crystal, symmetry, system, method, result, lab value
LiAlGeTe4, I-4, -, r²SCAN+rVV10, enthalpy of formation -0.47 eV per atom, -
calcium tantalum oxide (Ca2Ta2O7), P2_1/c, -, r2SCAN meta-GGA, average volume per atom 14.6 Å³/atom, Ca2Ta2O7 (Fd-3m): volume = 12.67 Å³/atom (diffraction)
strontium zirconium titanium oxide (Sr4ZrTi3O12), Pmmm, -, HSE06 hybrid DFT, calculated bandgap energy 3.58 eV, -
intermetallic Hf2Ti3Ga4, P2_1/c, -, r2SCAN meta-GGA, G 80 GPa; E-modulus 198 GPa, -
(001) Y5GeTe4 surface, I4/m, -, r2SCAN meta-GGA, "r2SCAN E_ads(NH3, molecular) -1.04 eV", -
Ba3Al2Si3, Cmcm, (010) surface, RPBE, C adsorption energy (RPBE) 3.13 eV, -
bismuth gallium telluride (Bi2Ga2Te5), P-3m1, -, DFT-LDA, mass per unit volume 7.71 g/cc; E_hull (compound itself excluded from the hull) 88 meV atom⁻¹; electronic DOS g(EF) 0.36 per eV per atom, -
platinum hafnium sulfide (Pt31HfS32), Imm2, -, r2SCAN meta-GGA, average volume per atom 18.8 Å³/atom, -